Simulation summary

PBEsol gives HfGaAl in Pmma (remark: without LO-TO splitting) a highest-frequency Γ mode without LO–TO splitting of 426 cm^-1. PBEsol predicts that potassium rhodium fluoride (KRhF<sub>6</sub>) in R-3 (at a pressure of 20 GPa) (remark: without LO-TO splitting) has a highest-frequency Γ mode without LO–TO splitting of 687 cm^-1. PBEsol predicts that Sn<sub>2</sub>GePb<sub>5</sub> in Pm ((001) in-plane biaxial strain of +4.5%) (remark: without LO-TO splitting) has a highest-frequency Γ mode without LO–TO splitting of 161 cm^-1. HSE06 gives intermetallic Mo<sub>3</sub>Cu in Immm (remark: without LO-TO splitting) a highest-frequency Γ mode without LO–TO splitting of 256 cm^-1. PBEsol gives chalcopyrite MgSiAs<sub>2</sub> (remark: without LO-TO splitting) a highest-frequency Γ mode without LO–TO splitting of 389 cm^-1. PBEsol gives InGa2Al3N6 in P3m1 (remark: without LO-TO splitting) a highest-frequency Γ mode without LO–TO splitting of 812 cm^-1. PET-OMat-S (machine-learned potential) gives CaMg2Ga2 in I4/mmm (remark: without LO-TO splitting) a highest-frequency Γ mode without LO–TO splitting of 260 cm^-1. N12 gives In4As3Sb in R3m (-1.5% biaxial strain in the (0001) plane, other dimensions held) (remark: without LO-TO splitting) a highest-frequency Γ mode without LO–TO splitting of 221 cm^-1. LDA predicts that cesium iodide (CsI) in P6<sub>3</sub>/mmc (remark: without LO-TO splitting) has a highest-frequency Γ mode without LO–TO splitting of 76 cm^-1. In experiments on CsI (Pm-3m), the highest zone-centre phonon is 63.71 cm⁻¹ (measured phonon dispersion). GFN1-xTB (tight binding) gives indium gallium aluminum arsenide (InGa<sub>2</sub>Al<sub>3</sub>As<sub>6</sub>) in P3m1 ((0001) in-plane biaxial strain of +3%) (remark: without LO-TO splitting) a highest-frequency Γ mode without LO–TO splitting of 343 cm^-1. PBEsol+D3 gives fluorite-type AuIn<sub>2</sub> (remark: without LO-TO splitting) a highest-frequency Γ mode without LO–TO splitting of 130 cm^-1. PBEsol gives intermetallic CrPb<sub>2</sub> in P6<sub>4</sub>22 (remark: without LO-TO splitting) a highest-frequency Γ mode without LO–TO splitting of 107 cm^-1. HSE06 gives intermetallic Y<sub>3</sub>AgGa<sub>2</sub> in P4/mmm (remark: without LO-TO splitting) a highest-frequency Γ mode without LO–TO splitting of 163 cm^-1. r²SCAN+D4 predicts that Rb3CdH5 in I4/mcm (remark: without LO-TO splitting) has a highest-frequency Γ mode without LO–TO splitting of 1443 cm^-1. r2SCAN gives RbNCO in R3m (remark: without LO-TO splitting) a highest-frequency Γ mode without LO–TO splitting of 2253 cm^-1. r2SCAN predicts that intermetallic Rh<sub>2</sub>AgZn<sub>3</sub> in Cmmm (remark: without LO-TO splitting) has a highest-frequency Γ mode without LO–TO splitting of 228 cm^-1.